Computed values

Within hybrid DFT (HSE06), TiIrGe in Pnma is found to have a calculated band-gap energy of 0.00 eV. Experimentally, it has a band gap of 0 eV (a metal, no gap).
CaZnO2 in Pmmn (-1.2% (001) biaxial strain) was studied in vdW-DF2, where its calculated band-gap energy equals 2.89 eV.
Nb2MnTe4 in C2/m (120-degree spiral spin configuration) was studied in hybrid DFT (HSE06), where its calculated band-gap energy equals 0.00 eV.
Ba5Se4Te in I4/m was studied in sX-LDA, where its calculated band-gap energy equals 2.26 eV.
TeSe3O in P1 (under uniaxial strain of +4.5% in the [010] direction, other dimensions fixed) was studied in B3PW91, where its calculated band-gap energy equals 2.19 eV.
Within hybrid DFT (HSE06), Pd4AuNiSn4 in Pm is found to have a calculated band-gap energy of 0.00 eV.
tungsten(IV) selenide in R-3m was studied in HSE06+D3(BJ), where its calculated band-gap energy equals 0.00 eV. Experiment gives WSe2 (2H, P63/mmc) a band gap of 1.2 eV (bulk, indirect).
Ba2MnSO6 in P4/mmm was studied in hybrid DFT (HSE06) (remark: not the ground state), where its calculated band-gap energy equals 0.00 eV.
Within DFT (r2SCAN), Cu2HPTe4 in P1 is found to have a calculated band-gap energy of 0.00 eV.
CIF3 in Cmc21 (+1.5% biaxial strain in the (010) plane) was studied in HSE06+D3, where its calculated band-gap energy equals 4.80 eV.
CsH5P2O8 in P-1 (+3% (100) biaxial strain) was studied in GW (G0W0 from r2SCAN), where its calculated band-gap energy equals 8.85 eV.
Pt2Au in Fd-3m (keeping the Pt2Cu lattice) was studied in hybrid DFT (HSE06), where its calculated band-gap energy equals 0.00 eV.
Co2Ni3Si10 in Immm (+2.4% (001) biaxial strain) was studied in DFT (PBEsol), where its calculated band-gap energy equals 0.00 eV.
TeAs2 in P-3m1 (-0.75% uniaxial strain along [1-100]) was studied in DFT (LDA), where its calculated band-gap energy equals 0.00 eV.
Within HSE12, Zr3TeS5 in P31m is found to have a calculated band-gap energy of 1.57 eV.
MgGeZnSe3 in P3m1 (keeping the MgSnZnSe3 lattice) was studied in sX-LDA, where its calculated band-gap energy equals 0.52 eV.